Within DFT (PBE), B1 caesium chloride (remark: without LO-TO splitting) is found to have a top zone-centre optical mode of 87 1/cm. Measurements on CsCl (Pm-3m) find a highest zone-centre phonon of 101 cm⁻¹ (film, far-infrared transmission).
C3NbTaV [No. 107] was studied in DFT (PBEsol) (remark: without LO-TO splitting), where its top zone-centre optical mode equals 748 1/cm.
N3NbTa2 [No. 174] was studied in DFT (PBEsol) (remark: without LO-TO splitting), where its top zone-centre optical mode equals 689 1/cm.
Within DFT (PBEsol), trigonal trimagnesium diantimonide (under 2 GPa) (remark: without LO-TO splitting) is found to have a top zone-centre optical mode of 256 1/cm.